DFT results

SrBi2Te4 [R-3m]
functional: r²SCAN+rVV10
density ρ: 6.72 g/cm³
decomposition energy ΔEd (compound minus competing phases): 39 meV/atom
cohesive energy: 3.15 eV/atom

In2Ge2O7 [P21/c]
functional: DD-r²SCANH with spin-orbit coupling
computed energy band gap: 5.11 eV
measured: In2Ge2O7 (C2/m): band gap = 4.43 eV

rhombohedral Sc4Sb3Se [R-3m, no. 166]
functional: r2SCAN
density ρ: 5.36 g/cm³
decomposition energy ΔEd (compound minus competing phases): 19 meV/atom
cohesive energy: 4.57 eV/atom
electronic density of states at the Fermi level N(EF): 0.28 per eV per atom

Hf2Cu2In [P42/mnm]
functional: r²SCAN+rVV10
enthalpy of formation: -0.29 eV/atom

tetragonal BaSnSb2 [I4/mcm, no. 140]
functional: r2SCAN
density ρ: 6.05 g/cm³
decomposition energy ΔEd (compound minus competing phases): 17 meV/atom
cohesive energy: 3.25 eV/atom
electronic density of states at the Fermi level N(EF): 0.14 per eV per atom

NiCd [P4/mmm], (101) surface, slab: large
functional: r2SCAN
hydrogen adsorption energy calculated with the r²SCAN functional: -0.66 eV
r²SCAN adsorption energy of CO: -1.85 eV
atomic hydrogen adsorption energy minus CO adsorption energy from the r²SCAN meta-GGA: 1.19 eV

HgBeSe2 [I-42d]
functional: HSE06
computed minimum direct energy gap: 1.90 eV
computed Eg^SOC: 1.80 eV

orthorhombic CuTa2S4 [Pmn21, no. 31]
functional: optB86b-vdW
density ρ: 7.34 g/cm³
decomposition energy ΔEd (compound minus competing phases): -4 meV/atom
electronic density of states at the Fermi level N(EF): 0.31 per eV per atom

spinel TiS2
functional: r²SCAN, harmonic
lowest optical phonon frequency ω_opt(Γ) in r2SCAN (< 0 if imaginary): -59 cm⁻¹
largest vibrational wavenumber at the Brillouin-zone centre (r2SCAN, LO shift omitted): 382 cm⁻¹
r2SCAN frequency of the softest cell-doubling mode (imaginary shown as negative): 45 cm⁻¹
r²SCAN minimum phonon frequency (negative if imaginary, otherwise set to 0): -59 cm⁻¹
highest r2SCAN phonon frequency: 394 cm⁻¹

triclinic HgCd3Zn8Te12 [P1, no. 1]
functional: HSEsol
enthalpy of formation: -0.54 eV/atom

K4Sn2Si3O12 [R-3c]
functional: r2SCAN
stabilisation energy of the self-trapped hole relative to the delocalised hole: 0.782 eV
hole polaron level above the VBM: 2.24 eV

cubic Cs2NaGdI6 [Fm-3m, no. 225]
functional: an estimate of Ce³⁺'s light (r²SCAN+U ΔSCF and a learned potential's force constants, scaled to measurement)
estimated Eem (Ce³⁺, 5d→4f): 3.09 eV

orthorhombic La3As2Se [Immm, no. 71]
functional: r²SCAN+rVV10
modulus of elasticity in shear: 43 GPa
tensile modulus: 109 GPa

cubic NiSbSe(100) surface [P213, no. 198]
functional: r2SCAN
r²SCAN adsorption energy E_ads of molecularly adsorbed NH3: -0.57 eV

chalcopyrite ZnSiAs2(110) surface, sites: 1
functional: RPA, on RPBE's structures
E_ads^RPA(CO): -0.08 eV

Nb5Ge3 [I4/mcm]
functional: r2SCAN
modulus of elasticity in shear: 103 GPa
tensile modulus: 261 GPa